DFT-HSE06 predicts that CuSnSiP₃ [Cm, #8] (remark: doubtful: it includes the strain energy of another functional's geometry) has a heat of formation of -0.12 eV/atom. PET-OMat-S (machine-learned potential) gives NaSbTe2 [Amm2] (P1 order with 50% unlike pairs) a G_Hill of 16.08 GPa, a Hill-averaged Young's modulus of 39.12 GPa, a highest Γ-point phonon frequency of the simulation cell of 161.4 cm-1, a total energy with respect to the C2/c-ordered phase of -0.926 meV per atom, a ν_VRH of 0.216 and an isotropic aggregate V_P of 2.936 km s⁻¹. r2SCAN+SOC gives UAs₂ [Pnma, #62] ((100)-plane biaxial strain: +3.6%) a magnetic moment per atom of 0.64 μB per atom. HSE06+D3 predicts that β-acetonitrile (C₂H₃N) has a cell length b of 5.199 Å, a unit-cell parameter c of 7.742 Å, a crystal density of 1.128 g/cc and an avg. NN distance r_NN of 1.112 Å. When C2H3N (Cmc21) is measured, a = 6.187, b = 5.282, c = 7.887 Å (206 K, diffraction, on the paper's own axes).